DFT results

Formula; Symmetry; Case; Method; Remark; Result; experiment
PbCdTe₂; No. 166; Al-for-Pb substitution, 14.3% Al-doped; optB86b-vdW; -; D(E) averaged from about 0.4 eV below to about 0.4 eV above EF 0.177 states/eV per atom; -
Ba₂LaNbO₆; No. 12; (010) slab, d_slab = 6.1 Å; DFT (PBE); -; electron affinity (EA) 2.35 eV; -
MoSe₂; -; P-for-Se substitution in a sheet, 7.14% P-doped; HSE03; -; electron affinity (EA) 5.17 eV; -
Mg2Cd2Se3Te; P3m1; (11-20) surface, 11.0 Å film; DFT (PBE); -; "mean nearest-neighbour distance 2.616 angstrom; height difference between the highest and lowest nuclei in the film 9.639 angstrom; closest atom–atom distance 2.500 angstrom"; -
Pb₂SeTe; No. 166; (112̄0) slab, d_slab = 6.7 Å; DFT (PBE); doubtful: it includes the strain energy of another functional's geometry; surface energy 0.43 J m-2; -
GaAlO₃; No. 161; -; PBE+D3; -; volume 9.3 A^3/atom; -
La2Pd4Ga3Al3; P6/mmm; -; DFT (PBEsol); -; "lattice parameter a 5.432 angstrom; lattice constant c 8.478 angstrom; density ρ 7.616 g/cc; mean nearest-neighbour distance 2.703 angstrom; average distance from Pd to its 6 nearest neighbors 2.637 angstrom"; -
CoCuAl₂; No. 31; (100) slab, d_slab = 6.2 Å; DFT (PBEsol); -; surface energy 1.66 J m-2; -
InOBr; No. 59; 2D form, 2 monolayers; rev-vdW-DF2; -; calculated Eg^dir 2.034 eV; -
GeSiN₂O; No. 8; neutral Si-on-Ge antisite, 30-atom simulation cell, with respect to the elemental phases; r2SCAN meta-GGA; doubtful: it includes the strain energy of another functional's geometry; defect formation energy -2.77 eV; -
GaAl; No. 12; -; r2SCAN meta-GGA; -; "D(E) averaged from about 0.2 eV below to about 0.2 eV above EF 0.367 states/eV per atom; average Fermi velocity 13.38 10⁵ m/s"; -
CdZnSe₂; No. 160; (112̄0) slab, d_slab = 6.2 Å; HSE06@PBE; -; ionization potential 6.27 eV; -
CdP₂SnS₆; No. 148; 2D form, 2 monolayers; HSE06@PBE; -; calculated energy gap 2.30 eV; -
BaSrTi2O6; Amm2; -; DFT (PBE); -; volume 12.9 A^3/atom; -
hexagonal CdTe; -; neutral interstitial Te, 36-atom supercell; DFT (PBEsol); -; "calculated width of the largest electronic gap close to EF 0.356 eV; calculated E_LUMO − E_HOMO 0.356 eV"; CdTe (P63mc): band gap = 1.47 eV (film, UV-Vis absorption)
RuAg₂; No. 225; -; DFT (PBE); -; formation energy from the elements 1.04 eV per atom; -
Ga₂AlSb₃; No. 156; (112̄0) slab, d_slab = 6.6 Å; r2SCAN meta-GGA; -; ionization potential 4.92 eV; -
HfSeS; No. 8; -; MS2; -; calculated Eg^dir 1.541 eV; -
NbPSe; No. 12; -; DFT (PBEsol); -; "lattice parameter a 5.902 angstrom; lattice parameter b 12.38 angstrom; lattice constant c 3.424 angstrom; density ρ 6.608 g/cc; mean nearest-neighbour distance 2.507 angstrom; average distance from Se to its 4 nearest neighbors 2.705 angstrom"; -
D024 TiPd₃; No. 194; (0001) slab, d_slab = 4.5 Å; DFT (PBE); -; surface energy 1.54 J m-2; -
NbP; No. 109; neutral vacancy on the P sublattice, 36-atom supercell at +1% (001) epitaxial strain; DFT (PBEsol); -; "average outward displacement of the defect's nearest neighbors 0.014 angstrom; largest displacement magnitude among host-lattice atoms 0.056 angstrom"; -
ZrSSe; No. 12; 2D form, 2 monolayers; DFT (PBE); -; ionization potential 5.83 eV; -
B1 LiH; -; (110) slab, d_slab = 5.7 Å; r2SCAN meta-GGA; -; ionization potential 4.73 eV; -
IrCo3; P-6m2; -; revPBE; -; calculated energy gap 0.00 eV; -